Calculated properties

## CuRuW [I4mm]
PBEsol+DMFT results
long-time d-shell moment in the paramagnet (maximum over sites): 0.202 μB
largest unscreened (instantaneous) d-shell local moment: 1.514 μB
QP mass enhancement: 1.149

## Sn3SeTe2 [I4/mmm], +0.5% uniaxial strain along [001]
r2SCAN results
strain-induced change in total energy: 0.278 meV/atom
applied uniaxial stress (σ > 0 for tension): 0.608 GPa

## Bi3CrS2Se6 [C2/m], on the lattice of CrSb3Se6S2
r2SCAN+rVV10 results
total magnetic moment per atom: 0.16 Bohr magnetons per atom

## SiTi2 [I4/mcm], on the lattice of Ti2Ge
PBEsol results
mean density of states in a window of roughly ±0.2 eV centred on E_F: 0.588 states/eV per atom
polycrystalline shear modulus in the Voigt-Reuss-Hill approximation: 92.89 GPa
Hill Young's modulus E_H: 223.0 GPa
elastic constant C11: 220.5 GPa
elastic constant C12: 89.65 GPa
elastic constant C13: 64.36 GPa

## Al2Si3Zr5 [R-3m]
HSE06 results
calculated E_g: 0.00 eV

## O3PbSn [I4/mcm]
SevenNet-0 (machine-learned potential) results
average volume per atom: 14.0 A^3/atom
measured: O3PbSn (Fd-3m): volume 15.39 Å³/atom (diffraction)

## CaNiSi2 [Cmmm]
PET-OMat-S (machine-learned potential) results
average volume per atom: 16.9 A^3/atom

## C4H10N4O2 [P2_1/c]
MGGAC results
calculated E_g: 5.07 eV

## HgPb3S6Sn2 [C2/m], on the lattice of Pb3Sn2HgSe6
r2SCAN results
calculated minimum vertical band gap: 0.834 eV

## C20H14N2S6 [P2_1/c], at 1.5 GPa
PET-MAD-S 1.6+D3(BJ) (machine-learned potential) results
remark: without LO-TO splitting
maximum zone-center phonon frequency (no LO-TO splitting): 3195 cm^-1

## C14H22Cl2Cu2N4O2 [P-1], at 2 GPa
rVV10 results
minimum optical phonon frequency ω_min at the Γ point (imaginary modes negative): 38.06 cm^-1

## Al3Ni2Pt [P3m1]
r2SCAN results
average volume per atom: 13.4 A^3/atom